C24H26N2O14Zn2 (P-1) was studied in r2SCAN+rVV10, where its volume equals 9 A^3/atom.
Co3RhAs4 (Pm) was studied in r²SCAN, where its volume equals 14 A^3/atom.
MgNi2In2 (P21/m) was studied in r²SCAN, where its volume equals 17 A^3/atom.
distrontium magnesium disilicate (P21/c) was studied in r²SCAN, where its volume equals 14 A^3/atom. In experiments on Sr2MgSi2O7 (P-421m), the volume is 13.81 Å³/atom (293 K, diffraction).
MgPtCuZn (F-43m) was studied in r²SCAN, where its volume equals 14 A^3/atom.
ErMo6S8 (R-3) was studied in r²SCAN, where its volume equals 18 A^3/atom.
K2PtIn2O6 (C2/m) was studied in r²SCAN, where its volume equals 15 A^3/atom.
Within r²SCAN, Ca2Ir2ZnGa3 (Cm) is found to have a volume of 19 A^3/atom.
Within r2SCAN+rVV10, Cs2PtBr3Cl (Amm2) is found to have a volume of 39 A^3/atom.
Within r2SCAN+rVV10, RbTmSiSe4 (P21/m) is found to have a volume of 28 A^3/atom.
Within r2SCAN+U, NaVF3 (Pnma) is found to have a volume of 12 A^3/atom.
Co2MnIn (P4/mmm) was studied in r²SCAN, where its volume equals 13 A^3/atom.
Within r²SCAN, Y2HfZrN4 (P2/m) is found to have a volume of 13 A^3/atom.
Within r²SCAN, Pd8AlBi2 (C2/m) is found to have a volume of 17 A^3/atom.
Within r2SCAN+rVV10, SrThBr6 (C2/m) is found to have a volume of 37 A^3/atom.
Sr2CeInS5 (Cmc21) was studied in r2SCAN+rVV10, where its volume equals 25 A^3/atom.
Ba3Cu (Cmcm) was studied in r2SCAN+rVV10, where its volume equals 47 A^3/atom.
Within r2SCAN+rVV10, (NO2)RhF6 (P2/m) is found to have a volume of 12 A^3/atom.
Within r2SCAN+rVV10, AgSe6Cl2 (P-1) is found to have a volume of 25 A^3/atom.
Within r2SCAN+rVV10, Na2CaI2Br2 (C2/m) is found to have a volume of 33 A^3/atom.
La5RhTe4 (I4/mmm) was studied in r2SCAN+rVV10, where its volume equals 33 A^3/atom.
FrMgAuS2 (Cmme) was studied in r2SCAN+rVV10, where its volume equals 27 A^3/atom.
Within r²SCAN, La3CoGa (C2/m) is found to have a volume of 27 A^3/atom.
Within r²SCAN, Na2Cu2CrSe4 (C2/m) is found to have a volume of 20 A^3/atom.
Within r2SCAN+rVV10, BaPb3Te4 (Cmmm) is found to have a volume of 36 A^3/atom.
Within r2SCAN+rVV10, C31H34Co3O6P3 (P1) is found to have a volume of 10 A^3/atom.
Within r2SCAN+U, CrNb2O6 (C2/m) is found to have a volume of 12 A^3/atom.
Within r²SCAN, Ta4InC3 (P63/mmc) is found to have a volume of 13 A^3/atom.
AgCuSbO4 (Imma) was studied in r²SCAN, where its volume equals 13 A^3/atom.
TiSiTe (P4/nmm) was studied in r2SCAN+rVV10, where its volume equals 20 A^3/atom.
Within r²SCAN, KSc5S8 (C2/m) is found to have a volume of 23 A^3/atom.
Within r2SCAN+rVV10, Tl2ThSnS4 (P2/m) is found to have a volume of 28 A^3/atom.